DFT results

Task: estimate the PET-MAD-S 1.6+D3(BJ) (machine-learned potential) result for HfSiC2 (No. 186).
Answer: C44 58.45 GPa

Q: What does r²SCAN give for RuMoN2 (No. 166) (pressure: 2 GPa)?
A: The ΔV/V_0 is -0.587 %.

Q: What does HSE06@PBE give for AuGaBr4 (No. 12) (pressure: 3 GPa)?
A: The calculated minimum direct band gap is 2.407 eV.

Task: estimate the PBE result for GaPO4 (gallium orthophosphate) (No. 82).
Answer: calculated minimum direct band gap 4.892 eV
Experimentally, GaPO4 (P3121) has a band gap of 7.1 eV.

Task: estimate the HSE06@PBE result for a sheet of BiSbSe3.
Answer: EA 4.88 eV

Q: What does PBEsol give for HfZrAl3C4 (No. 187)?
A: The ΔE_f is -0.53 eV per atom.

Task: estimate the PBE result for Zn2Sc2AlGaO8 (No. 6).
Answer: calculated minimum direct band gap 2.837 eV

Q: What does PBEsol give for GeSi2O6 (No. 21) (uniaxial [001] strain of +3%)?
A: The electron effective mass m* is 0.53 m₀.